[SevenNet-0+D3(BJ) (machine-learned potential)] α-Zn2V2O7 (C2/c): atomic volume = 13 Å3/atom [observed: Zn2V2O7 (C2/m): volume 12.71 Å³/atom (diffraction)]
[GGA-PBEsol] CsLuSTe (R3m): C13 = 22.74 GPa, C33 = 78.65 GPa, C44 = 24.38 GPa, Hill-averaged Poisson ratio = 0.245, longitudinal acoustic velocity (polycrystalline average) = 3.345 km s⁻¹, transverse elastic wave velocity in the polycrystal = 1.944 km s⁻¹
[DD-RSH-CAM] Mg6HfO8 (Fm-3m): theoretical VBM–CBM gap = 8.2 eV
[SevenNet-l3i5 (machine-learned potential)] SrCa2LaNi (P4/mmm), -1.5% biaxial strain parallel to (100): atomic volume = 36 Å3/atom
[r²SCAN] plumbic oxide (PbO2) (C2/m), under an applied pressure of 3 GPa (remark: doubtful: the gap is so narrow that the bands may be crossed or inverted): theoretical minimum direct band gap = 0.098 eV
[HSE06+D3(BJ)] HfTi2S6 (P-31m): atomic volume = 19 Å3/atom
[GGA-PBEsol] GaPS2Se2 (C2): electron effective mass m* = 0.64 mₑ
[N12] NdTeF (Cmme): net magnetic moment μ = 0.0 Bohr magnetons per atom
[r2SCAN+SOC] IrNi (P4/mmm), on the lattice of IrRh: net magnetic moment μ = 0.8 Bohr magnetons per atom
[r²SCAN] K6Hg3O (C2/m), under an applied pressure of 1 GPa: (V − V0)/V0 = -7.751 %
[GGA-PBEsol] HfVTi2N4 (I4/mmm) (remark: not the ground state; doubtful): ΔHf = -1.7 eV per atom
[rVV10] vanadium(IV) sulfide (VS2) (P6_3mc) (remark: not the ground state; doubtful): D_calc = 3.592 g/cc, avg. NN distance rNN = 2.370 Å, unit-cell edge length a = 3.220 Å, length of lattice vector c = 11.85 Å, mean V-site bond distance (CN = 6) = 2.370 Å